Simulation summary

| compound | symmetry | system | functional | remark | result | experiment |
|---|---|---|---|---|---|---|
| FeTaSe4 | Cmmm | - | vdW-DF | not the ground state | density of states within about 0.2 eV of the Fermi level 0.775 states/eV per atom; spin polarisation near the Fermi level -26.20 %; largest spin moment on one atom 1.567 μB | - |
| NaBr | P63/mmc | initialized in the wurtzite phase | PBE | - | volume 33.3 Å³ per atom | NaBr (Fm-3m): volume 26.64 Å³/atom (diffraction) |
| rock-salt ZrN | - | - | PBEsol | - | density of states within about 0.2 eV of the Fermi level 0.328 states/eV per atom; mean Fermi velocity 10.31 10⁵ m/s; shear modulus (Hill average) 160.2 GPa; Young's modulus (Hill average) 401.2 GPa; elastic constant C11 589.3 GPa; elastic constant C12 110.5 GPa | shear modulus 153 GPa (rock salt, average shear modulus), Young's modulus 510 GPa (fcc), C11 471 GPa (rock salt), C12 88 GPa (295 K, neutron scattering) |
| ReNi2Zn | Pmmm | - | optB88-vdW | - | transverse speed of sound in a polycrystal 2.413 km/s; elastic Debye temperature 348.5 K | - |
| MoReS4 | P-6m2 | under 0.5 GPa pressure | PBE+D3(BJ) | - | lattice constant a 3.130 Å; lattice constant c 11.87 Å; density 6.764 g/cm³; mean distance to the nearest neighbour 2.397 Å; shortest distance from Mo to its first shell of neighbours 2.397 Å; longest distance from Mo to its first shell of neighbours 2.397 Å | - |
| wurtzite Si0.5Ge0.5 | P63mc | -2.4% uniaxial deformation along [0001] | Tersoff (force field) | - | volume 21.0 Å³ per atom | - |
| NbP | P63/mmc | - | r2SCAN | doubtful | energy of formation -0.87 eV per atom | - |
| ordered Ge1.5Si1.5N4 | R-3m | -1.2% uniaxial deformation along [0001] | r2SCAN | - | calculated smallest direct gap 3.408 eV | - |
| AuGaSSe | Cm | -0.5% isotropic strain within the (001) plane | PBE+D3(BJ) | - | mean Fermi velocity 2.986 10⁵ m/s; energy relative to the unstrained cell 0.454 meV/atom; mean in-plane stress, positive in tension -0.643 GPa | - |
| Mg2ZnO3 | P-6m2 | +1% (0001) biaxial strain, out-of-plane dimension fixed | mBJ | - | hole mass (harmonic mean over directions) 2.658 m_e | - |
| cubic BAs | F-43m | -0.8% biaxial strain in the (001) plane | RPBE | - | lowest optical phonon at the zone centre (negative if imaginary) 681.8 cm⁻¹ | - |
| WSe3 | P4/ncc | - | PBEsol | - | hole mass (harmonic mean over directions) 0.667 m_e | - |
| galena (PbS) | Fm-3m | +2.4% uniaxial deformation along [001] | PET-OMat-S (machine-learned potential) | - | volume 27.6 Å³ per atom | unstrained PbS (Fm-3m): volume 25.98 Å³/atom (200 K, diffraction) |
| wurtzite-derived orthorhombic ZnSnN2 | Pna21 | - | revPBE+D3(BJ) | - | hole mass (harmonic mean over directions) 0.170 m_e | - |
| SrIn2 | P6/mmm | - | PET-MAD-S 1.6 (machine-learned potential) | - | energy of formation -0.57 eV per atom | - |
| WCo2Cu | P3m1 | - | EAM (force field) | - | shear modulus (Hill average) 23.38 GPa; Young's modulus (Hill average) 66.02 GPa; elastic constant C11 159.4 GPa; elastic constant C12 143.2 GPa; elastic constant C13 71.54 GPa; elastic constant C33 234.6 GPa | - |
| Y2InGaO6 | P-6m2 | +2% uniaxial deformation along [11-20] | r2SCAN | - | mean electron mass 0.41 electron masses | - |
| AgInTe2 | P-4m2 | at 1.5 GPa | PET-MAD-S 1.6 (machine-learned potential) | - | lowest optical phonon at the zone centre (negative if imaginary) 28.06 cm⁻¹ | - |
| WVMo2Te8 | P3m1 | - | rev-vdW-DF2 | - | volume 25.3 Å³ per atom | - |
| ordered CoGe0.25Si0.75 | R3 | +0.5% isotropic strain within the (0001) plane | PBEsol | - | volume 11.0 Å³ per atom | - |
| LaYTi2O6 | P-3m1 | - | PBE | - | net moment 0.04 μB per atom | - |
| Li2CoAlF7 | Imma | - | PBE+U | - | largest spin moment on one atom 2.800 μB | - |
| B4 MgO | - | +1% isotropic strain within the (10-10) plane | GW (G0W0@PBE) | - | calculated band gap 5.51 eV | unstrained MgO (Fm-3m): band gap 7.77 eV (reflectance) |
| In2SeS | P-6m2 | - | LDA | doubtful: the gap is so narrow that the bands may be inverted | hole mass (harmonic mean over directions) 0.105 m_e | - |